compound; space group; functional; remark; formation energy [eV atom⁻¹]; expt.
La3Ir3Ga2; Cmcm; PET-OMat-S (machine-learned potential); -; -0.7; -
half-Heusler HfRuSb; -; hybrid DFT (HSE06); doubtful: it includes the strain energy of another functional's geometry; -0.7; -
monoclinic W₂Nb₂VCr₃C₆; Pm, #6; DFT (PBEsol); -; -0.2; -
rhombohedral tantalum ditelluride; R3m, #160; DFT (LDA); doubtful: it includes the strain energy of another functional's geometry; -0.3; -
monoclinic ordered Sc₄CTe₀.₅Se₀.₅S; C2/m, #12; DFT (PBEsol); -; -1.1; -
orthorhombic ScInTe₃; Cmc2₁, #36; r2SCAN+rVV10; -; -0.9; -
cubic VRu₃; Pm3̄m, #221; DFT (r2SCAN); -; -0.1; -
Ag2Al2S2TeSe; P1; rMS-RPBEl; -; -0.6; -
hexagonal Ni₂Mo₃O₈; P6₃mc, #186; DFT (PBEsol); doubtful: a label or description may not fit the structure that was computed; -1.6; -
orthorhombic Ta₂Ni₃PdAu₂; C222, #21; DFT (LDA); doubtful: it includes the strain energy of another functional's geometry; -0.2; -
monoclinic Bi₂In₂GaSbSe₉; Cm, #8; optB86b-vdW; doubtful: it includes the strain energy of another functional's geometry; -0.4; -
orthorhombic FeNi₂; Cmcm, #63; DFT (r2SCAN); -; -0.1; -
Cu2GaBSe4; Ama2; PET-MAD-S 1.6 (machine-learned potential); -; -0.3; -
KAg2VO4; I-42m; mBEEF; doubtful: it includes the strain energy of another functional's geometry; -1.7; -
tetragonal barium zirconate; I4/mcm, #140; hybrid DFT (HSE06); -; -3.5; BaZrO3 (Pm-3m): formation enthalpy = -1780 kJ/mol, or -3.689 eV/atom (298 K, Barin's thermochemical tables)
Nb4Co4Ga2SbAs; I-4; DFT (PBEsol); -; -0.5; -
CsRbK2Lu4P4O2; Amm2; DFT (r2SCAN); -; -1.7; -
Sr2YAgSe4; P2/m; DFT (r2SCAN); -; -1.8; -
Zr2CrWTa4C8; P-1; hybrid DFT (HSE06); -; -0.6; -
tetragonal SrY₄In₅; P4/mmm, #123; rev-vdW-DF2; doubtful: it includes the strain energy of another functional's geometry; -0.5; -
rhombohedral scandium(III) telluride; R3̄c, #167; DFT (PBEsol); -; -1.2; -
orthorhombic Lu₂TiO₅; Cmcm, #63; r2SCAN+D3(BJ)-ATM; -; -3.7; -
monoclinic MoTaNbAlC₃; Pm, #6; PET-MAD-S 1.6 (machine-learned potential); -; -0.3; -
rhombohedral Mg₂Sc₂Pt₃; R3̄m, #166; DFT (r2SCAN); -; -1.1; -